Crystal, Symmetry, System, Functional, Remark, ω_max(Γ) [cm^-1], measured
MgZnSn₂As₄, I4̄, -, PBEsol+D3(BJ), without LO-TO splitting, 332, -
LiLuZn, P6̄2m, -, DFT-PBEsol, without LO-TO splitting, 420, -
CdZn₄Se₄Te, Cm, -, DFT-r2SCAN, without LO-TO splitting, 220, -
BiHAt₂, P6₃/mmc, -, rVV10, without LO-TO splitting, 723, -
Ba₂FeO₂F₂, I4/mmm, -, HSE03, without LO-TO splitting, 397, -
BaTiNb₂O₈, P3̄m1, +3% uniaxial deformation along [112̄0], DFT-PBEsol, without LO-TO splitting, 935, -
ScCdNi₄, F4̄3m, +1% uniaxial deformation along [001], DFT-r2SCAN, without LO-TO splitting, 341, -
CdAl₂SeTe₃, P1, -1.5% uniaxial deformation along [010], DFT-r2SCAN, without LO-TO splitting, 348, -
monoclinic Cu₂GeS₃, -, -, PET-OMat-S (machine-learned potential), without LO-TO splitting, 374, -
KAuC2, P42/mmc, -, DFT-r2SCAN, without LO-TO splitting, 2049, "KAuC2 (P4/mmm): highest zone-centre phonon 1997 cm⁻¹ (powder, Raman)"
VRuPtAu, Pmmm, "(100) biaxial strain, ε = -3%", MACE-MPA-0 (machine-learned potential), without LO-TO splitting, 226, -
MgHg₂ZnTe₄, P3m1, sheared by +3.38% between the [112̄0] and [0001] axes, DFT-HSE06, without LO-TO splitting, 261, -
TiVW₂, P4/mmm, -, SevenNet-l3i5 (machine-learned potential), without LO-TO splitting, 236, -
Be2PN3, Cmc21, at 2.5 GPa, DFT-r2SCAN, without LO-TO splitting, 1036, -
Cs₂SrMgBr₆, Fm3̄m, -, DFT-r2SCAN, without LO-TO splitting, 223, -
hexagonal Ga2S3, P61, +1% biaxial strain in the (0001) plane, DFT-PBEsol, without LO-TO splitting, 392, "unstrained Ga2S3 (Cc): highest zone-centre phonon 411 cm⁻¹ (powder, infrared spectroscopy)"